r2SCAN+rVV10 predicts that Li3BO3 [P2/c] has a volume of 8.3 Å³/atom. Experiment gives Li3BO3 (P21/c) a volume of 8.74 Å³/atom (diffraction).
DFT (PBE) predicts that SrP2O3N2 [Cm] has a volume of 13.7 Å³/atom.
DFT (r2SCAN) predicts that UBi2 [P4/nmm] has a volume of 31.0 Å³/atom. Experiment gives it a volume of 29.33 Å³/atom (diffraction).
HSE06+D3 predicts that BiAsS3 [R3c] has a volume of 24.5 Å³/atom.